Computed values

PBEsol gives Mo4CuGeC2 in P-6m2, hexagonal (remark: without LO-TO splitting) a maximum zone-center phonon frequency (no LO-TO splitting) of 629 cm⁻¹.

MACE-MPA-0 (machine-learned potential) predicts that W2AlPt in Pmmm, orthorhombic (remark: without LO-TO splitting) has a maximum zone-center phonon frequency (no LO-TO splitting) of 255 cm⁻¹.

PET-OMat-S (machine-learned potential) predicts that AgCd2AlSe4 in Cm, monoclinic (remark: without LO-TO splitting) has a maximum zone-center phonon frequency (no LO-TO splitting) of 357 cm⁻¹.

PET-OMAD-S (machine-learned potential) predicts that NaBe4As3 in P4/mmm, tetragonal (remark: without LO-TO splitting) has a maximum zone-center phonon frequency (no LO-TO splitting) of 555 cm⁻¹.

PET-OMat-S (machine-learned potential) predicts that Ti4Zr4CN in C2/m, monoclinic (remark: without LO-TO splitting) has a maximum zone-center phonon frequency (no LO-TO splitting) of 659 cm⁻¹.

MACE-MPA-0 (machine-learned potential) predicts that RbNa2Bi in Cmcm (remark: without LO-TO splitting) has a maximum zone-center phonon frequency (no LO-TO splitting) of 159 cm⁻¹.

PET-MAD-S 1.6+D3(BJ) (machine-learned potential) predicts that AuC2N3 in Cmcm, orthorhombic (remark: without LO-TO splitting) has a maximum zone-center phonon frequency (no LO-TO splitting) of 2373 cm⁻¹.

PBEsol predicts that K2InH5 in P4/mmm, tetragonal (remark: without LO-TO splitting) has a maximum zone-center phonon frequency (no LO-TO splitting) of 1437 cm⁻¹.

PBEsol gives Sr2NiCu in P63/mmc (remark: without LO-TO splitting) a maximum zone-center phonon frequency (no LO-TO splitting) of 212 cm⁻¹.

SevenNet-0 (machine-learned potential) predicts that NbVPt14 in Imm2 (remark: without LO-TO splitting) has a maximum zone-center phonon frequency (no LO-TO splitting) of 157 cm⁻¹.

MACE-MPA-0 (machine-learned potential) predicts that MoCrIr6 in P4/mmm, tetragonal (remark: without LO-TO splitting) has a maximum zone-center phonon frequency (no LO-TO splitting) of 201 cm⁻¹.

PBEsol predicts that TiAl7 in Fm-3m (remark: without LO-TO splitting) has a maximum zone-center phonon frequency (no LO-TO splitting) of 341 cm⁻¹.

PBEsol gives CrRu2ZnHg in Pmmn, orthorhombic (remark: without LO-TO splitting) a maximum zone-center phonon frequency (no LO-TO splitting) of 314 cm⁻¹.

PET-OMAD-S (machine-learned potential) gives LaCuZn2Si in Imm2, orthorhombic (remark: without LO-TO splitting) a maximum zone-center phonon frequency (no LO-TO splitting) of 300 cm⁻¹.

SevenNet-l3i5 (machine-learned potential) predicts that Mn6NO in R-3, rhombohedral (remark: not the ground state; without LO-TO splitting) has a maximum zone-center phonon frequency (no LO-TO splitting) of 966 cm⁻¹.

When CdFe2O4 (Fd-3m) is measured, the highest zone-centre phonon is 644 cm⁻¹ (powder, Raman). SevenNet-l3i5 (machine-learned potential) gives CdFe2O4 in Imma, orthorhombic (remark: without LO-TO splitting) a maximum zone-center phonon frequency (no LO-TO splitting) of 638 cm⁻¹.

PET-OMat-S (machine-learned potential) gives Ga6BP6Sb in R3m (remark: without LO-TO splitting) a maximum zone-center phonon frequency (no LO-TO splitting) of 702 cm⁻¹.

PBEsol gives V6Ga2C in P4/mmm (remark: without LO-TO splitting) a maximum zone-center phonon frequency (no LO-TO splitting) of 735 cm⁻¹.

SevenNet-l3i5 (machine-learned potential) predicts that TaSnSe2 in P63/mmc (remark: without LO-TO splitting) has a maximum zone-center phonon frequency (no LO-TO splitting) of 270 cm⁻¹.

SevenNet-0 (machine-learned potential) gives ZrPdCuTl in F-43m, cubic (remark: without LO-TO splitting) a maximum zone-center phonon frequency (no LO-TO splitting) of 136 cm⁻¹.

PET-OMat-S (machine-learned potential) predicts that CdTiN2 in P3m1 (remark: without LO-TO splitting) has a maximum zone-center phonon frequency (no LO-TO splitting) of 637 cm⁻¹.

PBEsol gives SrMnCdP in P4/nmm, tetragonal (remark: without LO-TO splitting) a maximum zone-center phonon frequency (no LO-TO splitting) of 361 cm⁻¹.

SevenNet-l3i5 (machine-learned potential) gives Al2CS in I-42d, tetragonal (remark: without LO-TO splitting) a maximum zone-center phonon frequency (no LO-TO splitting) of 678 cm⁻¹.

HSE06+D3(BJ) gives C7H10O5 in P2_1, monoclinic (remark: without LO-TO splitting) a maximum zone-center phonon frequency (no LO-TO splitting) of 3397 cm⁻¹.